Calculated properties

Compound; Space group; Case; Theory; Remark; Result; experiment
NbWTi2O8; Cm; neutral F interstitial, 36-atom cell; r²SCAN; -; density of electronic states g(E) within roughly 0.4 eV on either side of the Fermi level 0.108 states/eV per atom; -
Pd5GaAs; P4/mmm; -; PBEsol; -; "unit-cell edge length a 3.932 Å; c-axis lattice parameter 6.839 Å"; a = 3.949, c = 6.876 Å (tetragonal)
Mg2ZnO3(001) slab; Immm; 13.6 Å thin film; PBE; -; VBM depth below vacuum 4.38 eV; -
In5GaAs5P; Pm; -; LDA; -; atomic volume 26.1 Å³ per atom; -
MnP-type palladium monosilicide; -; -; PBE; -; "unit-cell edge length a 5.650 Å; lattice constant b 3.434 Å; c-axis lattice parameter 6.204 Å"; a = 5.617, b = 3.391, c = 6.153 Å (diffraction, on the paper's own axes)
TaNbC(11-20) slab; P3m1; 4.7 Å thin film; PBE; -; density of electronic states g(E) within roughly 0.2 eV on either side of the Fermi level 0.778 states/eV per atom; -
Y3Au2; -; film, in (100) orientation,, ≈8 Å thick, Au → Pt substitution at the outermost Au sites; PBE; -; density of electronic states g(E) within roughly 0.2 eV on either side of the Fermi level 1.067 states/eV per atom; -
ordered W0.5Mo0.5STe; P3m1; neutral Mo antisite on the W site, 24-atom supercell, elemental reference states; rev-vdW-DF2; -; defect formation enthalpy ΔH_f -0.46 eV; -
CrB-type calcium monosilicide; -; -; PBEsol; -; atomic volume 23.1 Å³ per atom; volume 24.22 Å³/atom (diffraction)
Cu3Sn; P63/mmc; neutral interstitial H, 24-atom supercell, Cu-rich conditions; BLYP; doubtful: it includes the strain energy of another functional's geometry; defect formation enthalpy ΔH_f 1.28 eV; -
Al2GaAs3; I-4m2; (100) surface, 6.0 Å film; PET-MAD-S 1.6 (machine-learned potential); -; surface energy σ 0.84 J/m2; -
ordered CuGa0.5Al0.5O2(001) slab; Pnnm; 4.4 Å thin film; LAK; -; VBM depth below vacuum 4.68 eV; -
Ta2NbC3(10-10) slab; P-3m1; 10.9 Å thin film; revPBE; -; calculated bandgap 0.00 eV; -
ordered In0.5Al0.5Sb; P3m1; neutral missing In atom (site 1 of 3), supercell of 36 atoms; PBEsol; -; "mean radial displacement of the defect's first coordination shell (positive outward) -0.522 Å; displacement d_max of the most displaced host atom 0.534 Å"; -
ordered Zr0.5Ti0.5O2(010) slab; Pc; 10.0 Å thin film; PBE; -; VBM depth below vacuum 7.16 eV; -
4H-gold(0001) slab; -; 4.8 Å thin film; SCAN; -; work function Φ 5.62 eV; Au (Fm-3m): work function 5.1 eV (approximate value)
TiGeSi; C2/c; -; LDA; doubtful: it includes the strain energy of another functional's geometry; formation energy from the elements -0.56 eV atom⁻¹; -
niobium disilicide; P3212; neutral missing Nb atom, supercell of 27 atoms; PBE; -; "mean radial displacement of the defect's first coordination shell (positive outward) -0.062 Å; displacement d_max of the most displaced host atom 0.156 Å"; -
1T-chromium ditelluride; -; nanosheet, 1L; rVV10; -; "density of electronic states g(E) within roughly 0.2 eV on either side of the Fermi level 0.624 states/eV per atom; spin polarisation near the Fermi level 65.76 %; largest on-site spin moment 2.656 Bohr magnetons"; -
In3GaSb3N; Pm; -; r²SCAN; -; density of electronic states g(E) within roughly 0.4 eV on either side of the Fermi level 0.163 states/eV per atom; -
tetradymite-type Bi2Se2Te; -; nanosheet, 1L; r2SCAN+D3(BJ); -; EA 4.67 eV; -
HfVH4; R-3m; neutral Hf antisite on the vanadium site, supercell of 24 atoms; LDA; -; "density of electronic states g(E) within roughly 0.4 eV on either side of the Fermi level 0.465 states/eV per atom; net spin magnetisation per cell 0.001 Bohr magnetons; largest on-site spin moment 0.000 Bohr magnetons"; -
MnHgSSe; P3m1; (11-20) surface, 6.2 Å film; PBEsol; -; "nearest-neighbor distance averaged over all atoms 2.387 Å; film thickness measured between the outermost atomic centers 4.379 Å; shortest interatomic distance d_min 2.289 Å"; -
ordered Sn0.5Ge0.5; P63mc; P on the Ge site, 1 out of 18; PET-OMAD-S (machine-learned potential); -; substitution energy -0.02 eV; -